DFT results

Gd2O3 (space group Ia-3) by PBEsol ΔSCF, scaled to measurement → estimated lowest 4f→5d absorption energy of Ce³⁺ 2.60 eV